Simulation summary

PBEsol run on tetragonal YScN2 (P4/mmm, #123) finished: atomic volume = 12.8 Å^3/atom
rev-vdW-DF2 run on hexagonal HfNbN2 (P-6m2, #187) finished: atomic volume = 13.0 Å^3/atom
PBE run on tetragonal La2FeAlO6 (P4/mmm, #123) finished: atomic volume = 11.2 Å^3/atom
PBEsol run on tetragonal ZrMoC2 (P4/mmm, #123), uniaxial [001] strain of +1.5% finished: atomic volume = 11.4 Å^3/atom
MEAM (force field) run on monoclinic MnFe2Co (C2/m, #12), uniaxial [100] strain of -1.2% finished: atomic volume = 11.6 Å^3/atom
PBEsol run on monoclinic lanthanum tantalate (P21/c, #14) finished: atomic volume = 14.0 Å^3/atom; vs lab value: LaTaO4 (Cmc21): volume 13.70 Å³/atom (diffraction)
r2SCAN+rVV10 run on 2H-WTe2 (P63/mmc) finished: atomic volume = 25.8 Å^3/atom
PBE run on tetragonal NaHgP (P4/nmm, #129) finished: atomic volume = 22.5 Å^3/atom
PET-OMAD-S (machine-learned potential) run on galena (PbS) (Fm-3m), at 1.5 GPa finished: atomic volume = 25.0 Å^3/atom; vs lab value: PbS (Fm-3m) at ambient pressure: volume 25.98 Å³/atom (200 K, diffraction)
MACE-MPA-0 (machine-learned potential) run on rhombohedral Pb2SSe (R-3m, #166), under 0.5 GPa finished: atomic volume = 28.4 Å^3/atom
PBEsol run on tetragonal YSiGeNbO8 (I-4m2, #119) finished: atomic volume = 11.4 Å^3/atom
PBEsol run on monoclinic TaIrO4 (P21/c, #14) finished: atomic volume = 11.3 Å^3/atom
PBE run on pyrite-type SnO2 (Pa-3) finished: atomic volume = 11.4 Å^3/atom; vs lab value: SnO2 (P42/mnm): volume 11.91 Å³/atom (diffraction)
PBE run on Sn5SSeTe3 (I4mm), +3% biaxial strain in the (110) plane finished: atomic volume = 32.5 Å^3/atom
MEAM (force field) run on wurtzite AlN (P63mc) finished: atomic volume = 10.4 Å^3/atom; vs lab value: volume 10.43 Å³/atom (diffraction)
PBE run on monoclinic cadmium metastannate (C2/m, #12), (001)-plane biaxial strain: -3% finished: atomic volume = 13.5 Å^3/atom
PET-MAD-S 1.6 (machine-learned potential) run on rhombohedral PbCdSe2 (R-3m, #166), under 1 GPa finished: atomic volume = 25.6 Å^3/atom
optB88-vdW run on rhombohedral Hg2SeTe (R3m, #160) finished: atomic volume = 33.5 Å^3/atom
PBE run on Mn6GaBi (P-6m2), +0.8% uniaxial strain along [0001] finished: atomic volume = 13.6 Å^3/atom
WC run on Y6AlC2Pb (P4/mmm) finished: atomic volume = 22.7 Å^3/atom
LDA run on monoclinic Au3Ag2Sn (C2/m, #12), (001)-plane biaxial strain: -1.2% finished: atomic volume = 17.4 Å^3/atom
PBE run on L12 MnPt3 (Pm-3m), at 6 GPa finished: atomic volume = 14.8 Å^3/atom; vs lab value: MnPt3 (Pm-3m) at ambient pressure: volume 14.80 Å³/atom (diffraction)
MS2 run on cubic thallium iodide (Pm-3m, #221) finished: atomic volume = 36.7 Å^3/atom; vs lab value: volume 36.99 Å³/atom (diffraction)
PBE run on cubic perovskite SrNbO3 (Pm-3m, #221), (001)-plane biaxial strain: -1% finished: atomic volume = 13.2 Å^3/atom; vs lab value: unstrained SrNbO3 (Pnma): volume 13.07 Å³/atom (diffraction)